First-principles data

With GGA-PBEsol, we obtain for Ru₃Al (Immm, No. 71) a Poisson's ratio from the Hill-averaged bulk and shear moduli of 0.296, a longitudinal sound velocity vl (polycrystalline) of 6.564 km/s, a transverse sound velocity vt of the polycrystalline aggregate of 3.532 km/s and a Debye temperature (elastic) of 495.0 K.
Calculations on cubic RuSe₂ with GGA-PBEsol yield a Poisson's ratio from the Hill-averaged bulk and shear moduli of 0.237, a longitudinal sound velocity vl (polycrystalline) of 5.996 km/s, a transverse sound velocity vt of the polycrystalline aggregate of 3.520 km/s and a Debye temperature (elastic) of 449.3 K.
With GGA-PBEsol, we obtain for ScAlN₂ (R3m, No. 160) (+1.6% strain applied along the [11̄00] axis) a Poisson's ratio from the Hill-averaged bulk and shear moduli of 0.342, a longitudinal sound velocity vl (polycrystalline) of 8.444 km/s, a transverse sound velocity vt of the polycrystalline aggregate of 4.138 km/s and a Debye temperature (elastic) of 597.5 K.
With rev-vdW-DF2, we obtain for NaCl-type SrTe a Poisson's ratio from the Hill-averaged bulk and shear moduli of 0.238, a longitudinal sound velocity vl (polycrystalline) of 3.645 km/s, a transverse sound velocity vt of the polycrystalline aggregate of 2.138 km/s and a Debye temperature (elastic) of 211.0 K.
Calculations on AuSb2 (Pa-3) (at 8 GPa) with GGA-PBEsol yield a Poisson's ratio from the Hill-averaged bulk and shear moduli of 0.377, a longitudinal sound velocity vl (polycrystalline) of 4.021 km/s, a transverse sound velocity vt of the polycrystalline aggregate of 1.784 km/s and a Debye temperature (elastic) of 211.1 K. Measurements on AuSb2 (Pa-3) at ambient pressure find a Debye temperature of 152 K (from 197Au recoil-free fraction, Mössbauer recoil-free fraction).
Calculations on Ca₃PCl₃ perovskite with GGA-PBEsol yield a Poisson's ratio from the Hill-averaged bulk and shear moduli of 0.230, a longitudinal sound velocity vl (polycrystalline) of 5.845 km/s, a transverse sound velocity vt of the polycrystalline aggregate of 3.463 km/s and a Debye temperature (elastic) of 388.3 K.
With GGA-PBEsol, we obtain for LiH (Fm-3m) a Poisson's ratio from the Hill-averaged bulk and shear moduli of 0.069, a longitudinal sound velocity vl (polycrystalline) of 10.75 km/s, a transverse sound velocity vt of the polycrystalline aggregate of 7.314 km/s and a Debye temperature (elastic) of 1193 K. Experimentally, LiH (Fm-3m) has a Poisson's ratio of 0.106 (isotropic average of measured elastic constants), a longitudinal speed of sound of 10.67 km/s (polycrystal, 298 K, 6Li isotope, ultrasound), a transverse speed of sound of 7.18 km/s (polycrystal, 298 K, 6Li isotope, ultrasound) and a Debye temperature of 953 K (0 to 300 K, calorimetric, 7LiH, average over temperature range).
Calculations on antifluorite Mg₂Sn (Fm3̄m, No. 225) (at 0.5 GPa) with GGA-PBEsol yield a Poisson's ratio from the Hill-averaged bulk and shear moduli of 0.238, a longitudinal sound velocity vl (polycrystalline) of 4.819 km/s, a transverse sound velocity vt of the polycrystalline aggregate of 2.827 km/s and a Debye temperature (elastic) of 318.1 K. As measured, Mg2Sn (Fm-3m) at ambient pressure has a Debye temperature of 240 K.